Simulation summary

r²SCAN predicts that CdAl$_{4}$Sb$_{4}$S in R3m, #160 has a calculated electronic band gap of 1.0 eV.
HSE06 gives Co2N in Pnnm (+0.8% biaxial strain in the (001) plane) a calculated electronic band gap of 0.0 eV.
HSE06+D3(BJ) gives Bi$_{2}$Se$_{2}$Te in Immm, #71 a calculated electronic band gap of 0.5 eV. Measurements on Bi2Se2Te (alloy, R-3m) find a band gap of 0.25 eV (ARPES at 10-80 K).
HISS+SOC gives Na$_{3}$Li$_{3}$TePo$_{2}$ in Imm2, #44 (+2.25% uniaxial strain along [001]) a calculated electronic band gap of 2.1 eV.